Simulation summary

Task: estimate the PET-OMat-S (machine-learned potential) result for clinocervantite (antimony tetroxide) (ε_[001] = -0.8%, uniaxial).
Answer: volume 13 Å^3/atom
In the lab, unstrained SbO2 (C2/c) shows a volume of 12.66 Å³/atom (diffraction).

Task: estimate the rigid-ion Morse (force field) result for titanium orthosilicate (TiSiO4) (No. 13) (under 8 GPa).
Answer: volume 10 Å^3/atom

Q: What does DFT-PBE give for HgSnGeO (No. 160)?
A: The volume is 25 Å^3/atom.

Task: estimate the PET-MAD-S 1.6 (machine-learned potential) result for CdZn3S4 (No. 156).
Answer: volume 21 Å^3/atom

Task: estimate the DFT-PBE result for cubic calcium titanate (under 8 GPa).
Answer: volume 11 Å^3/atom
Measurements on CaTiO3 (Pnma) at ambient pressure find a volume of 11.18 Å³/atom (diffraction).

Q: What does MEAM (force field) give for bcc iron (relaxed from bcc)?
A: The volume is 12 Å^3/atom.
When Fe (Im-3m) is measured, the volume is 11.78 Å³/atom (298 K, diffraction).

Task: estimate the PET-OMAD-S (machine-learned potential) result for Ba2InVO6 (P4/mmm).
Answer: volume 14 Å^3/atom

Q: What does DFT-PBEsol give for Ga6AlP2As5 (No. 160) (ε_[0001] = -2%, uniaxial)?
A: The volume is 22 Å^3/atom.

Q: What does DFT-PBEsol give for cubic CsPbF3 (Pm-3m)?
A: The volume is 22 Å^3/atom.
As measured, it has a volume of 22.12 Å³/atom (diffraction).

Task: estimate the DFT-PBE result for Li2CdSiS4 (No. 82) (ε_[001] = -2%, uniaxial).
Answer: volume 21 Å^3/atom

Task: estimate the DFT-r2SCAN result for OsRuB4 (No. 25) ((001)-plane biaxial strain: +2%).
Answer: volume 9 Å^3/atom

Q: What does PET-OMat-S (machine-learned potential) give for FeCo2Ni (No. 123)?
A: The volume is 11 Å^3/atom.